Sn2Ge11Si3 (space group Pm, monoclinic), carbon dopant on a germanium site (site 7 of 11), 1 in 22 by r²SCANh => theoretical widest gap near the Fermi level 0.341 eV, theoretical gap between filled and empty levels 0.341 eV
NaLi2LaP2 (11-20) (space group P-3m1, trigonal), 10.7 Å film by hybrid DFT (HSE06) => ionization energy 4.1 eV
VGeSb, thin (100)-oriented layer, about 7 Å thick (on the ordered crystal's own axes) by DFT (LDA) => magnetic moment 0.2 μB per atom
BaSrAg2Te2F2 (space group P4mm, tetragonal), lead dopant on a strontium site, 1 in 4 by r²SCAN+SOC => theoretical widest gap near the Fermi level 1.015 eV, theoretical gap between filled and empty levels 1.015 eV
SrMg2ScAu4 (space group R-3m, rhombohedral), neutral antisite gold on the magnesium sublattice, 32-atom cell by DFT (LDA) => density of states within about 0.4 eV of the Fermi level 0.510 states/eV per atom
SrIrCoB2 (100) (space group I-4m2, tetragonal), 3.7 Å film by DFT (PBEsol) (remark: doubtful) => density of states within about 0.2 eV of the Fermi level 0.563 states/eV per atom
Nb2CrMn (110) (space group Fm-3m, cubic), 4.3 Å film by MGGAC => density of states within about 0.2 eV of the Fermi level 0.855 states/eV per atom, spin polarisation near the Fermi level -12.60 %, largest spin moment on one atom 3.247 μB
Cu3Au-type Pt3Pb by PET-OMAD-S (machine-learned potential) => volume 17 Å³ per atom; vs measured: volume 16.71 Å³/atom (diffraction)
CuF3 (space group C2/m, monoclinic), two-dimensional (2D) nanosheet, 1 layer by r²SCAN+D4 => magnetic moment 0.5 μB per atom
MgZnTe2, thin (110)-oriented layer, about 11 Å thick, with Se for the outermost Te by HISS => ionization energy 6.3 eV
BaPtGa3 (100) (space group I4mm, tetragonal), 11.2 Å film by optB88-vdW (remark: doubtful: it includes the strain energy of another functional's geometry) => surface energy 0.9 J/m²
LaZnC (space group C2/m, monoclinic), aluminum dopant on a zinc site, 1 in 8 by hybrid DFT (HSE06) (remark: doubtful: it includes the strain energy of another functional's geometry) => substitution energy -0.3 eV
IrRhCo2 (100) (space group I-4m2, tetragonal), 3.6 Å film by hybrid DFT (HSE06) => density of states within about 0.2 eV of the Fermi level 0.440 states/eV per atom, spin polarisation near the Fermi level -50.28 %, largest spin moment on one atom 2.314 μB
Ti2AgAl3 (11-20) (space group P3m1, trigonal), 7.3 Å film by HSE12s (remark: doubtful: it includes the strain energy of another functional's geometry) => surface energy 1.5 J/m²
Cd4Sn2Se3S5 (space group Pm) by r²SCANh (remark: doubtful: it includes the strain energy of another functional's geometry) => energy of mixing from Cd2SnSe4 and Cd2SnS4 in the I-42m structure 2.294 meV/atom
Y2Pt4InGa (space group P-3m1, trigonal) by hybrid DFT (HSE06) => formation energy -1.2 eV per atom
CdHg3S2Se2 (space group Amm2) by DFT (r2SCAN) => density 7.014 g/cm³, mean distance to the nearest neighbour 2.595 Å, lattice constant a 4.283 Å, lattice constant b 8.552 Å, lattice constant c 12.11 Å, mean distance from Se to its 4 nearest neighbours 2.663 Å
NiIrCu12 (space group P-1, triclinic) by DFT (r2SCAN) => mean distance from Ir to its 12 nearest neighbours 2.558 Å
CdZn4SSe4 (100) (space group I-4m2, tetragonal), 8.0 Å film by hybrid DFT (HSE06) => mean distance to the nearest neighbour 2.406 Å, distance between the film's outermost nuclei 7.029 Å, shortest distance between two atoms 2.295 Å
CoNi2Se4 (space group C2/m, monoclinic) by hybrid DFT (HSE06) (remark: doubtful: it includes the strain energy of another functional's geometry) => formation energy -0.3 eV per atom
Co2Ag3Cu (11-20) (space group P3m1, trigonal), 8.1 Å film by DFT (r2SCAN) => work function 4.2 eV
Ti3Ir2Si3 (space group Cmcm, orthorhombic), neutral antisite titanium on the silicon sublattice (next to 2 Ir and 7 Ti), 48-atom cell, from the pure elements by DFT (r2SCAN) => formation energy 2.0 eV
TaIr (space group Pmma, orthorhombic), vanadium dopant on an iridium site (site 1 of 2), 1 in 12 by OFR2 => density of states within about 0.4 eV of the Fermi level 0.797 states/eV per atom
La5ZnPb3 (space group P63/mcm) by DFT (r2SCAN) => lattice constant a 9.824 Å, lattice constant c 6.980 Å
SrAuCuGe2 (100) (space group I-4m2, tetragonal), 10.9 Å film by DFT (r2SCAN) => work function 3.9 eV
Sc2PBi (space group R3m), (11-20) surface, 5.6 Å film by PET-OMAD-S (machine-learned potential) => surface energy 1.2 J/m²
Zr3Nb2N5 (space group C2/m, monoclinic) by HSE12 => density of states within about 0.2 eV of the Fermi level 0.233 states/eV per atom
ZrNb3CN3 (11-20) (space group P3m1, trigonal), 7.6 Å film by MS-B86bl (remark: doubtful: it includes the strain energy of another functional's geometry) => surface energy 2.7 J/m²
Mg3Sn2ZnO6 (space group Pm), N substituting for O (next to 1 Mg and 3 Sn), 1 in 24 by HSE06+D3(BJ) (remark: doubtful: it includes the strain energy of another functional's geometry) => substitution energy 4.2 eV
HfZr3Sb2P2 (space group P3m1, trigonal), bromine dopant on a phosphorus site (next to 3 Hf and 3 Zr), 1 in 8 by DFT (r2SCAN) => density of states within about 0.4 eV of the Fermi level 0.294 states/eV per atom
Li2Ba2SbBi (space group P-6m2, hexagonal) by DFT (r2SCAN) => electron effective mass 0.36 electron masses
In6AlPAs6 (space group Imm2, orthorhombic), neutral antisite indium on the arsenic sublattice (site 1 of 3), 28-atom cell by DFT (PBEsol) => mean outward shift of the defect site's first shell of neighbours 0.131 Å, largest shift of a host atom 0.230 Å